Task: estimate the PBEsol result for WO3 (space group Pm-3m) (remark: doubtful: it includes the strain energy of another functional's geometry).
Answer: total energy with respect to the P-421m structure 33.27 meV per atom

Q: What does SevenNet-0 (machine-learned potential) give for BaMnSb2 (space group I4/mmm) (at 4 GPa)?
A: The V/N is 28 Å³ per atom.
Measurements on BaMnSb2 (I4/mmm) at ambient pressure find a volume of 31.22 Å³/atom (diffraction).